{"compound": "orthorhombic PdSn3", "space_group": "Cmce", "system": "+3% (100) biaxial strain", "method": "DFT-PBEsol", "volume [Å³/atom]": 23, "lab value": "unstrained PdSn3 (Cmce): volume 22.60 Å³/atom (diffraction)"}
{"compound": "TiMnRu2", "space_group": "P4/mmm", "method": "MACE-MPA-0 (machine-learned potential)", "volume [Å³/atom]": 14}
{"compound": "monoclinic Sn2Sb2Te3S2", "space_group": "Cm", "system": "-3% (100) biaxial strain", "method": "DFT-r2SCAN", "volume [Å³/atom]": 30}
{"compound": "face-centered cubic Zr", "method": "PET-MAD-S 1.6 (machine-learned potential)", "volume [Å³/atom]": 24, "lab value": "Zr (Im-3m): volume 23.72 Å³/atom (diffraction)"}
{"compound": "tetragonal ordered CaMgSi0.75Ge0.25", "space_group": "I4mm", "system": "+1% (001) biaxial strain", "method": "DFT-r2SCAN", "volume [Å³/atom]": 24}
{"compound": "EuAg2Ga2", "space_group": "I4/mmm", "method": "PET-OMat-S (machine-learned potential)", "volume [Å³/atom]": 22}
{"compound": "tetragonal La3AuN3", "space_group": "P4/mmm", "system": "uniaxial strain ∥ [100]: +2.25%", "method": "PET-OMAD-S (machine-learned potential)", "volume [Å³/atom]": 18}
{"compound": "tetragonal MgLa2CoC", "space_group": "P4/mmm", "method": "DFT-r2SCAN", "volume [Å³/atom]": 22}
{"compound": "tetragonal Nb8Ta", "space_group": "I4/mmm", "method": "DFT-PBEsol", "volume [Å³/atom]": 17}
{"compound": "monoclinic CuAg", "space_group": "P21/m", "method": "HISS", "volume [Å³/atom]": 15}
{"compound": "orthorhombic Cd2LaRh", "space_group": "Cmcm", "system": "uniaxial strain ∥ [010]: +3%", "method": "DFT-r2SCAN", "volume [Å³/atom]": 23}
{"compound": "Ca2Cu2ZnO2S2", "space_group": "I4/mmm", "system": "+3% biaxial strain in the (100) plane", "method": "DFT-PBEsol", "volume [Å³/atom]": 15}
{"compound": "monoclinic ordered ZrSe0.75S0.25", "space_group": "C2", "method": "DFT-HSE06", "volume [Å³/atom]": 19}
{"compound": "monoclinic Y5ScSb6", "space_group": "C2/m", "system": "+0.75% (001) biaxial strain", "method": "DFT-PBEsol", "volume [Å³/atom]": 28}
{"compound": "monoclinic K2Se5", "space_group": "C2/m", "system": "at 1 gigapascals", "method": "DFT-HSE06", "volume [Å³/atom]": 28}
{"compound": "Pb4N2HBr", "space_group": "R-3m", "method": "DFT-r2SCAN", "volume [Å³/atom]": 21}